Computed values

Crystal; Symmetry; System; experiment; Method; Remark; Static relative permittivity
CsAgPbF6; P312; -; -; GGA-PBEsol; doubtful; 6.4
scheelite lanthanum niobate; -; +3% axial strain along [001] at fixed cross-section; unstrained LaNbO4 (C2/c): static permittivity 19.3 (powder, microwave dielectric measurement); GGA-PBEsol; -; 17.9
Cs2Ag2TiTe4; C222; -; -; r²SCAN; -; 9.1
MgZnS2 (magnesium zinc sulfide); I-42d, #122; -; -; LDA+U; -; 7.5
titania-II; Pbcn, #60; +2.4% axial strain along [010] at fixed cross-section; unstrained TiO2 (rutile, P42/mnm): static permittivity 100 (ceramic); GGA-PBEsol; -; 76.4
SrZnOTe; P63mc, #186; (10-10) plane strained biaxially by +0.75%; -; r²SCAN; -; 11.1
CaCdAsH; P63mc; -; -; r2SCAN+D3(BJ); -; 15.0
GaB3N4; P-43m, #215; -; -; GGA-PBEsol; -; 9.1
YTeF; P63mc, #186; -; -; PBEsol+D3(BJ); doubtful; 14.7
MgV2S6; C2/m; -1.5% biaxial strain in the (001) plane; -; r²SCAN; doubtful; 16.7
Li2TlAlSe4 (lithium thallium aluminum selenide); I-4, #82; (001) plane strained biaxially by -2%; -; GGA-PBEsol; -; 10.6
FrK4Br5 (francium potassium bromide); Immm, #71; +1.2% uniaxial deformation along [010]; -; r²SCAN; -; 6.3